Calculated properties

formula  symmetry  system  method  remark  top zone-centre optical mode [1/cm]  measured
GaMnV  I4mm  -  hybrid DFT (HSE06)  without LO-TO splitting  401  -
InHCl  Immm  -  DFT (PBEsol)  without LO-TO splitting  4236  -
Pd2AgZn  Fm-3m  at 16 GPa  BEEF-vdW  without LO-TO splitting  223  -
C49 hafnium disilicide  Cmcm  (010) in-plane biaxial strain of +0.5%  DFT (r2SCAN)  without LO-TO splitting  448  -
RuV5  Cmmm  -  MACE-MPA-0 (machine-learned potential)  without LO-TO splitting  289  -
AlNb3C2N2  P3m1  -  DFT (PBEsol)  without LO-TO splitting  687  -
BiGaCd2O6  R3  keeping the Cd2AlBiO6 lattice  MACE-MPA-0 (machine-learned potential)  without LO-TO splitting  623  -
MoVTi2N2  Imm2  -  PET-OMAD-S (machine-learned potential)  without LO-TO splitting  692  -
t-zirconia  -  +1.5% shear deformation between [100] and [001]  DFT (PBEsol)  without LO-TO splitting  640  unstrained ZrO2 (tetragonal, P42/nmc): highest zone-centre phonon = 648 cm⁻¹ (powder, Raman spectroscopy)
AcSCl  F-43m  +0.5% biaxial strain in the (111) plane  BEEF-vdW  without LO-TO splitting  213  -
ordered In0.8Ga0.2Sb  Imm2  -  DFT (PBEsol)  without LO-TO splitting  201  -
SrAgSCl  P4/nmm  -1.2% uniaxial strain along [001]  DFT (r2SCAN)  without LO-TO splitting  270  -
K3F2Cl  P-3m1  -  WC  without LO-TO splitting  262  -
titanium ditelluride (TiTe2)  R-3m  -  r2SCAN+D3(BJ)  without LO-TO splitting  270  -
GaInO3  R3c  (0001) in-plane biaxial strain of +1.5%  DFT (PBEsol)  without LO-TO splitting  612  -
Lu6N3S2O  C2/m  -  SevenNet-l3i5 (machine-learned potential)  without LO-TO splitting  445  -